Ba2LaBiO6 (C2/m)
functional: r2SCAN
atomic volume: 17 Å³/atom

K9Pb (P-1)
functional: r2SCAN
net spin moment: 0.0 Bohr magnetons per atom

ZrW3C4 (P6_3/mmc)
functional: PBE
E_form: -0.3 eV/atom

SrCuBS3 (C2/m)
functional: r2SCAN
density: 3.36 g cm⁻³
atomisation energy per atom: 4.53 eV/atom

CrVF5 (C2/c)
functional: r2SCAN+U
largest atomic magnetic moment: 2.36 μ_B
magnetisation μ_0M: 0.00 T
energetic preference for ferromagnetism over the lowest-lying alternative ordering: -10.8 meV per magnetic atom
experiment: saturation moment per atom 0.123 μB

NaIn5Se8 (F-43m)
functional: r2SCAN+rVV10
bulk modulus K: 54 GPa

W2NCl8 (P-1)
functional: r2SCAN+rVV10
density: 4.15 g cm⁻³
ΔE vs. competing phases: -23 meV per atom
atomisation energy per atom: 4.00 eV/atom

MnPdSi (P-62m)
functional: r2SCAN
largest atomic magnetic moment: 3.71 μ_B
magnetisation μ_0M: 0.00 T
absolute spin polarisation at the Fermi level: 0.0 %
energetic preference for ferromagnetism over the lowest-lying alternative ordering: -5 meV per magnetic atom

CsTaSe3 (P6_3/mmc)
functional: HSE06
atomic volume: 32 Å³/atom

BAsO3 (P1)
functional: r2SCAN
net spin moment: 0.0 Bohr magnetons per atom

BaAlNpN3 (Cmcm)
functional: r2SCAN
net spin moment: 0.0 Bohr magnetons per atom

Y3FeO6 (Cmc2_1)
functional: r2SCAN
theoretical energy gap: 2.5 eV

inverse Heusler Fe2CoGe
functional: PBE
largest atomic magnetic moment: 2.67 μ_B
magnetisation μ_0M: 1.28 T
absolute spin polarisation at the Fermi level: 32 %
energetic preference for ferromagnetism over the lowest-lying alternative ordering: 111 meV per magnetic atom
experiment: saturation moment per atom 1.25 μB (polycrystal, 5 K, SQUID magnetometry at 5 T)

RbBe2PS (I4mm), gap: G0W0, wavelength: 589, thickness: 500
functional: G0W0 from r2SCAN
theoretical G0W0 band gap used for the scissor correction of the spectrum: 3.40 eV

Mg2ZrTiO6 (R3)
functional: an optimally tuned hybrid (PBE-based, with a spin-orbit correction)
theoretical lowest direct band gap minus fundamental band gap from the optimally tuned hybrid: 0.02 eV

FeCrO4 (P2/c)
functional: r2SCAN+U
net spin moment: 0.0 Bohr magnetons per atom